DFT results

Compound  Symmetry  System  Functional  Result  observed
SnCuNi2  Ama2  P = 4 GPa  r2SCAN  cell parameter a 4.223 Å; lattice constant b 9.172 Å; lattice parameter c 5.227 Å; ρ_calc 9.830 g/cm³; average nearest-neighbor distance 2.522 Å; mean distance between the copper site and the 12 closest atoms 2.612 Å  -
ZnAg2IrSc4  R-3m  P = 4 GPa  r2SCAN  cell parameter a 4.670 Å; lattice parameter c 22.88 Å; ρ_calc 7.530 g/cm³; average nearest-neighbor distance 2.801 Å; smallest first-neighbour distance of scandium 2.751 Å; maximum first-shell bond length around scandium 3.290 Å  -
Ba2TaO4  I4/mmm  +1.6% uniaxial strain along [001]  r2SCAN  cell parameter a 4.082 Å; lattice parameter c 13.59 Å; ρ_calc 7.619 g/cm³; average nearest-neighbor distance 2.239 Å; smallest first-neighbour distance of tantalum 2.033 Å; maximum first-shell bond length around tantalum 2.041 Å  -
NbGe2  I4/mmm  +1.5% biaxial strain in the (001) plane  r2SCAN  cell parameter a 3.438 Å; lattice parameter c 8.452 Å; ρ_calc 7.919 g/cm³; average nearest-neighbor distance 2.767 Å; smallest first-neighbour distance of germanium 2.753 Å; maximum first-shell bond length around germanium 2.849 Å  unstrained NbGe2 (CrSi2 type, P6222): density = 8.2 g/cm³ (x-ray density)
palmierite-type Ba3Nb2O8  R-3m  -0.5% biaxial strain in the (0001) plane  r2SCAN  cell parameter a 6.029 Å; lattice parameter c 21.43 Å; ρ_calc 5.361 g/cm³; average nearest-neighbor distance 2.030 Å; smallest first-neighbour distance of barium 2.574 Å; maximum first-shell bond length around barium 2.780 Å  unstrained Ba3Nb2O8 (R-3m): a = 6.048, c = 21.289 Å (diffraction)
PtNi2In4  R-3m  -1.5% uniaxial strain along [0001]  r2SCAN  cell parameter a 4.184 Å; lattice parameter c 26.64 Å; ρ_calc 9.518 g/cm³; average nearest-neighbor distance 2.619 Å; smallest first-neighbour distance of platinum 2.570 Å; maximum first-shell bond length around platinum 2.775 Å  -
CuYO3  R-3c  biaxial ε∥ = +0.8%, (0001) plane  r2SCAN  cell parameter a 5.460 Å; lattice parameter c 12.43 Å; ρ_calc 6.221 g/cm³; average nearest-neighbor distance 2.007 Å; smallest first-neighbour distance of oxygen 1.946 Å; maximum first-shell bond length around oxygen 1.946 Å  -
3R-NbS2  R3m  [11-20] axis strained uniaxially by +1%  r2SCAN+D3(BJ)  cell parameter a 3.328 Å; lattice parameter c 18.13 Å; ρ_calc 4.468 g/cm³; average nearest-neighbor distance 2.468 Å; smallest first-neighbour distance of sulfur 2.467 Å; maximum first-shell bond length around sulfur 2.478 Å  unstrained NbS2 (rhombohedral, R3m): a = 3.33, c = 17.81 Å, density = 4.4 g/cm³ (298 K)
Zr2Hf2C3O  R-3m  P = 15 GPa  r2SCAN  cell parameter a 3.233 Å; lattice parameter c 31.49 Å; ρ_calc 10.34 g/cm³; average nearest-neighbor distance 2.249 Å  -
Sn5STe4  R-3m  -  r2SCAN  cell parameter a 4.430 Å; lattice parameter c 54.00 Å; ρ_calc 6.165 g/cm³; average nearest-neighbor distance 3.108 Å; smallest first-neighbour distance of sulfur 2.964 Å; maximum first-shell bond length around sulfur 2.964 Å  -
PtSn2Se6  C2/m  biaxial ε∥ = +1%, (001) plane  r2SCAN+rVV10  cell parameter a 13.86 Å; lattice constant b 3.837 Å; lattice parameter c 8.720 Å; ρ_calc 6.678 g/cm³; average nearest-neighbor distance 2.603 Å; smallest first-neighbour distance of tin 2.700 Å  -
AlAu4Ag4  Cm  -  r2SCAN  cell parameter a 12.15 Å; lattice constant b 4.146 Å; lattice parameter c 8.616 Å; ρ_calc 13.45 g/cm³; average nearest-neighbor distance 2.801 Å; interaxial angle β in the conventional cell 134.8 °  -
C10H8Br2Cl2N2Pt  P-1  P = 2 GPa  r2SCAN+D3(BJ)  cell parameter a 3.682 Å; lattice constant b 8.162 Å; lattice parameter c 9.950 Å; ρ_calc 3.338 g/cm³; average nearest-neighbor distance 1.324 Å; smallest first-neighbour distance of carbon 1.079 Å  -
beta-ZrSi  Cmcm  [100] axis strained uniaxially by +1.5%  r2SCAN  cell parameter a 3.830 Å; lattice constant b 9.930 Å; lattice parameter c 3.732 Å; ρ_calc 5.583 g/cm³; average nearest-neighbor distance 2.590 Å; smallest first-neighbour distance of silicon 2.433 Å  ZrSi (Cmcm): a = 3.764, b = 9.917, c = 3.748 Å (diffraction, on the paper's own axes); unstrained ZrSi (orthorhombic): density = 5.66 g/cm³
Cu3RhLa4  Pmm2  -  PBEsol  cell parameter a 3.949 Å; lattice constant b 4.471 Å; lattice parameter c 10.68 Å; ρ_calc 7.479 g/cm³; average nearest-neighbor distance 2.822 Å  -
C3H20N4S10  Fmm2  P = 1 GPa  r2SCAN+D3(BJ)  cell parameter a 7.586 Å; lattice constant b 19.19 Å; lattice parameter c 12.83 Å; ρ_calc 1.540 g/cm³; average nearest-neighbor distance 1.281 Å; smallest first-neighbour distance of sulfur 1.370 Å  -
V2ZrC  Cmcm  biaxial ε∥ = +1.2%, (010) plane  r2SCAN  cell parameter a 3.213 Å; lattice constant b 9.167 Å; lattice parameter c 7.089 Å; ρ_calc 6.524 g/cm³; average nearest-neighbor distance 2.297 Å; smallest first-neighbour distance of carbon 2.210 Å  -
CaHfN2  R-3m  R-3m order  r2SCAN  cell parameter a 3.274 Å; lattice parameter c 16.76 Å; ρ_calc 7.895 g/cm³; average nearest-neighbor distance 2.293 Å  -
ZnPt5Fe2  I4/mmm  non-spin-polarized  r2SCAN  cell parameter a 3.799 Å; lattice parameter c 15.27 Å; ρ_calc 17.36 g/cm³; average nearest-neighbor distance 2.596 Å  -
Sb2As2Te3  Pm  P = 3 GPa  r2SCAN+D3(BJ)  cell parameter a 7.083 Å; lattice constant b 4.090 Å; lattice parameter c 13.24 Å; ρ_calc 6.832 g/cm³; average nearest-neighbor distance 2.834 Å; smallest first-neighbour distance of arsenic 2.720 Å  -
N-Nb2O5  C2/m  -3.6% biaxial strain in the (001) plane  HSE06  cell parameter a 27.62 Å; lattice constant b 3.648 Å; lattice parameter c 17.69 Å; ρ_calc 4.781 g/cm³; average nearest-neighbor distance 1.827 Å; smallest first-neighbour distance of oxygen 1.727 Å  unstrained Nb2O5 (phase not stated): density = 4.47 g/cm³
ZrHf4S8Te2  C2/m  P = 1 GPa  r2SCAN+D3(BJ)  cell parameter a 22.19 Å; lattice constant b 3.679 Å; lattice parameter c 9.000 Å; ρ_calc 6.146 g/cm³; average nearest-neighbor distance 2.555 Å; smallest first-neighbour distance of tellurium 2.852 Å  -
Ta5TiGe3  R3  biaxial ε∥ = +1.6%, (0001) plane  r2SCAN  cell parameter a 5.824 Å; lattice parameter c 16.72 Å; ρ_calc 11.88 g/cm³; average nearest-neighbor distance 2.599 Å; smallest first-neighbour distance of titanium 2.585 Å; maximum first-shell bond length around titanium 2.866 Å  -
TiHfCa3O7  I4mm  P = 12 GPa  r2SCAN  cell parameter a 3.887 Å; lattice parameter c 19.30 Å; ρ_calc 5.221 g/cm³; average nearest-neighbor distance 2.032 Å; smallest first-neighbour distance of calcium 2.158 Å; maximum first-shell bond length around calcium 2.789 Å  -